| Compound | Symmetry | System | Theory | Calculated energy band gap [eV] | measured |
|---|---|---|---|---|---|
| HfSnO4 | C2/m | - | HSE06+D3(BJ) | 4.15 | - |
| TiWRhAl₃ | #38 | - | HSE06 hybrid DFT | 0.00 | - |
| BaInZnGa₂ | #22 | - | GGA-PBEsol | 0.00 | - |
| Ti3Te5Se | R3 | - | HSE06 hybrid DFT | 0.00 | - |
| BaBi₂S₄ | #166 | on the lattice of SrBi2S4 | B3LYP | 2.05 | - |
| CsNa2SbSeS3 | Cm | - | DD-r2SCANH | 4.30 | - |
| BaPtAu₄ | #65 | - | HSE06 hybrid DFT | 0.00 | - |
| TiPtSi | #216 | - | DFT-LDA | 0.89 | - |
| In₄GaN₂Sb₃ | #160 | - | HSE06 hybrid DFT | 0.00 | - |
| Ba₂CaB₂S₆ | #12 | - | HISS | 3.56 | - |
| LaCuGa | #44 | on the lattice of LaPdGa | HISS | 0.00 | - |
| V₃Nb | #123 | on the lattice of V3W | DFT-LDA | 0.00 | - |
| BaNb2O6 | C2/m | - | HSE06 hybrid DFT | 5.00 | BaNb2O6 (C2221): band gap = 3.84 eV (powder, diffuse reflectance) |
| KMg₄Sb₃ | #166 | +3% biaxial strain in the (0001) plane | HSE06 hybrid DFT | 1.07 | - |
| LaYO3 | Imma | - | r2SCAN meta-GGA | 4.34 | - |
| NiAlH₆ | #148 | - | HSE06 hybrid DFT | 0.00 | - |
| As2O3 | P31c | at 7.5 GPa | BLYP | 2.50 | As2O3 (phase not stated) at ambient pressure: band gap = 4.0 eV |
| In₂AlGaTe₄ | #121 | - | GGA-PBEsol | 0.00 | - |
| Cs₂LiScCl₆ | #164 | on the lattice of Cs2LiAlCl6 | HSE06 hybrid DFT | 5.51 | - |
| Sr2InTaO6 | C2/m | on the lattice of Sr2GaTaO6 | HSE06 hybrid DFT | 6.21 | unstrained Sr2InTaO6 (P21/c): band gap = 3.84 eV (powder, diffuse reflectance) |
| Zr₄P₂Se₃S | #6 | - | r2SCAN+D3(BJ) | 0.00 | - |
| Sb₄Se₄BrCl₃ | #156 | -1.2% uniaxial strain along [1-100] | r2SCAN0 | 2.24 | - |
| orthorhombic SiSe2 | Ibam | at 0.5 GPa | HSE06+D3(BJ) | 2.55 | SiSe2 (phase not stated) at ambient pressure: band gap = 2.4 eV |
| Sb₄GaP₄As | #44 | - | HSE12s | 0.00 | - |
| MgCd₄O₅ | #82 | - | PBEsol0+SOC | 2.22 | - |
| AsTeS₂ | #1 | - | r2SCAN+D3(BJ) | 1.11 | - |
| Mo₅WH₆ | #189 | - | GGA-PBEsol | 0.00 | - |
| K₂Na₂Cd₄Bi₃As | #107 | - | HSE06 hybrid DFT | 0.00 | - |
| Mg₂STe | #156 | - | r2SCAN meta-GGA | 2.07 | - |
| CdHgS₂ | #26 | - | HSEsol | 1.22 | - |
| In₄P₂AsSb | #156 | -3% biaxial strain in the (0001) plane | HSE06 hybrid DFT | 0.00 | - |
| FrCsPb₂F₆ | #225 | -2.4% biaxial strain in the (111) plane | HSE06 hybrid DFT | 3.75 | - |